First-principles data

Sb4Se4BrCl3 [P3m1, #156], [1-100] axis strained uniaxially by -3.6% by PBEsol+D3(BJ) → theoretical direct band gap 0.924 eV
Ga4AlPAs4 [R3m] by HSE06 → theoretical direct band gap 1.536 eV
rutile hafnia [P4_2/mnm, #136], (001)-plane biaxial strain: -2% by WC → theoretical direct band gap 4.050 eV; vs measured: unstrained HfO2 (phase not stated): smallest direct gap = 5.9 eV
MgHg7SSe7 [P3m1, #156], at the lattice parameters of MgCd7SSe7 by HSEsol+SOC (remark: doubtful: the gap is so narrow that the bands may be crossed or inverted) → theoretical direct band gap 0.075 eV
ZnAsSe2S [P-1, #2], at the lattice parameters of ZnPSe2S by LDA → theoretical direct band gap 0.987 eV
InSbS3 [Cmc21] by PBE0 → theoretical direct band gap 2.314 eV
LiCaSeCl [R3m, #160] by HSE06 → theoretical direct band gap 4.074 eV
Mg3CdO4 [C2/m] by HSE06 → theoretical direct band gap 4.418 eV
InGa3AlSb5 [R3m, #160], (0001)-plane biaxial strain: -1% by HSE06 → theoretical direct band gap 0.520 eV
BaAl2O4 [C2], -3.6% uniaxial strain along [001] by HSE06 → theoretical direct band gap 6.123 eV; vs measured: unstrained BaAl2O4 (P63): band gap = 5.8 eV (approximate)
CdGeTeO6 [P312, #149] by HSE06 → theoretical direct band gap 4.363 eV
InAlPSb [R3m, #160], [1-100] axis strained uniaxially by +1.2% by HSE06 → theoretical direct band gap 0.190 eV, strain energy 1.154 meV/atom, uniaxial stress (tension positive) 1.116 GPa
In2GaAsSb2 [P-4m2, #115], 4 GPa by HISS → theoretical direct band gap 0.903 eV
CaCdZn2Te4 [P-4m2, #115] by HSE06 → theoretical direct band gap 1.975 eV
Pt4S5Se3 [Pm] by HSE06+D3(BJ) (remark: doubtful: it relaxed to a cell whose proportions differ from the given one's by over 8%) → theoretical direct band gap 0.661 eV
magnesium germanium nitride [R3m, #160], [0001] axis strained uniaxially by +1% by AM05 (remark: doubtful: the gap is so narrow that the bands may be crossed or inverted) → theoretical direct band gap 0.055 eV; vs measured: MgGeN2 (Pna21): band gap = 4.28 eV (film, optical transmittance)
MgCdHgTe3 [P-4m2, #115] by r2SCAN → theoretical direct band gap 0.999 eV
Cs2CdSnI6 [Fm-3m, #225] by HSE06 → theoretical direct band gap 1.992 eV
LaOF [P4/nmm], on the lattice of PrOF by HSE06 → theoretical direct band gap 3.769 eV
BeZnGe2P2As2 [P1, #1] by DD-r²SCANH → theoretical direct band gap 1.887 eV
Li4CuNI2 [Immm, #71] by AK13 → theoretical direct band gap 2.390 eV
Sr6HfO8 [Fm-3m, #225] by evGW0@r²SCAN → theoretical direct band gap 5.580 eV
chalcopyrite copper aluminum ditelluride, (001)-plane biaxial strain: -2.4%, cell clamped out of plane by M11 → theoretical direct band gap 6.508 eV; vs measured: unstrained CuAlTe2 (I-42d): band gap = 2.06 eV
AlB2P3 [P3m1, #156] by HSE06 → theoretical direct band gap 2.255 eV
Y2W2Se9 [P-1] by HISS → theoretical direct band gap 0.962 eV
SnPbGe2Si8 [P1, #1], (010)-plane biaxial strain: +2.4%, cell clamped out of plane by TASK → theoretical direct band gap 0.927 eV
Ba2LuSbO6 [Fm-3m, #225] by HSE06 → theoretical direct band gap 5.341 eV
RbPtO6Cl [P312, #149], [0001] axis strained uniaxially by +0.5% by r²SCAN0+SOC → theoretical direct band gap 4.381 eV
ScIn2AlN4 [I-4, #82] by mTASK → theoretical direct band gap 2.959 eV
Sc2InAlN4 [R3m, #160], (0001)-plane biaxial strain: +0.75% by TASK → theoretical direct band gap 2.539 eV
calcite-type gallium borate [R-3c, #167], +1.6% [0001] uniaxial strain, lateral dimensions fixed by HSE06@PBE → theoretical direct band gap 5.836 eV
beryllium telluride [P-3m1, #164] by evGW0@PBEsol → theoretical direct band gap 3.739 eV; vs measured: BeTe (F-43m): smallest direct gap = 4.1 eV (298 K)